First-principles data

Within r2SCAN+rVV10, 2H-niobium disulfide is found to have an atomic volume of 20 A^3/atom.

tellurium [No. 152] (-0.5% [0001] uniaxial strain) was studied in PBEsol+D3(BJ) (remark: doubtful: it relaxed to a cell whose proportions differ from the given one's by over 8%), where its atomic volume equals 31 A^3/atom. In experiments on unstrained Te (P3121), the volume is 34.00 Å³/atom (diffraction).

Within PBEsol, ordered In2Sb0.5As2.5 [No. 44] is found to have an atomic volume of 29 A^3/atom.

MgZnTe2 [Pmc21] was studied in PBEsol, where its atomic volume equals 31 A^3/atom.

NiAl2 [No. 63] was studied in PBEsol, where its atomic volume equals 13 A^3/atom.

TiWSi [No. 129] was studied in r2SCAN, where its atomic volume equals 16 A^3/atom.

RbGeSbBr6 [No. 149] (+2% [0001] uniaxial strain) was studied in r2SCAN, where its atomic volume equals 39 A^3/atom.

KRbTl2O2 [No. 8] ((010) plane strained biaxially by -2.4%) was studied in r2SCAN+D3(BJ), where its atomic volume equals 23 A^3/atom.

ZrAuIn2 [No. 123] was studied in PET-OMat-S (machine-learned potential), where its atomic volume equals 21 A^3/atom.

MgSc2Ga [No. 123] was studied in PET-OMat-S (machine-learned potential) (remark: doubtful: it relaxed to a cell whose proportions differ from the given one's by over 8%), where its atomic volume equals 21 A^3/atom.

Within HSE06, BaLaSc2O6 [No. 225] is found to have an atomic volume of 14 A^3/atom.

CrNi2Pd [P4/mmm] was studied in PBEsol, where its atomic volume equals 12 A^3/atom.

Within HSE06, CoPSe [Pmn21] is found to have an atomic volume of 15 A^3/atom.

strontium zinc oxide [No. 123] was studied in SevenNet-l3i5 (machine-learned potential), where its atomic volume equals 14 A^3/atom. Experiment gives SrZnO2 (Pnma) a volume of 13.90 Å³/atom (diffraction).

Within LDA, ordered Si0.5Ge0.5 [No. 115] (+1% [100] uniaxial strain) is found to have an atomic volume of 21 A^3/atom.

Within PBEsol, ordered ZnS0.5Te0.5 [No. 160] is found to have an atomic volume of 23 A^3/atom.

Ti4N2AsSb [P-6m2] was studied in HSE06, where its atomic volume equals 13 A^3/atom.

Zr2MoIn [No. 123] was studied in PET-OMat-S (machine-learned potential), where its atomic volume equals 21 A^3/atom.

Within r2SCAN, CaAu2AgZn2 [No. 164] is found to have an atomic volume of 19 A^3/atom.

Within PET-OMat-S (machine-learned potential), BaSe2S [No. 113] is found to have an atomic volume of 29 A^3/atom.

La2Ni3Ge [No. 187] was studied in r2SCAN, where its atomic volume equals 20 A^3/atom.

KAuS2 [No. 127] was studied in PBEsol, where its atomic volume equals 24 A^3/atom.

Sc2InS [R3m] was studied in mBEEF, where its atomic volume equals 21 A^3/atom.

Within r2SCAN+SOC, Sc3Ru2Tl [No. 123] is found to have an atomic volume of 18 A^3/atom.

germanium carbide [No. 136] was studied in GFN1-xTB (tight binding), where its atomic volume equals 13 A^3/atom.

Ga4Al2N4SbP [No. 8] ((100) plane strained biaxially by -1.5%) was studied in SOGGA, where its atomic volume equals 14 A^3/atom.

In4Al2NSb3As2 [No. 6] was studied in PBEsol, where its atomic volume equals 27 A^3/atom.

Within AM05, aluminum niobate [No. 119] is found to have an atomic volume of 12 A^3/atom.

La2Rh [No. 58] was studied in PBEsol, where its atomic volume equals 31 A^3/atom.

Within MS-B86bl, KAuICl [No. 8] is found to have an atomic volume of 52 A^3/atom.

Within optB88-vdW, TaNb2N3 [No. 38] is found to have an atomic volume of 11 A^3/atom.

RhNi [No. 123] was studied in PBEsol, where its atomic volume equals 12 A^3/atom.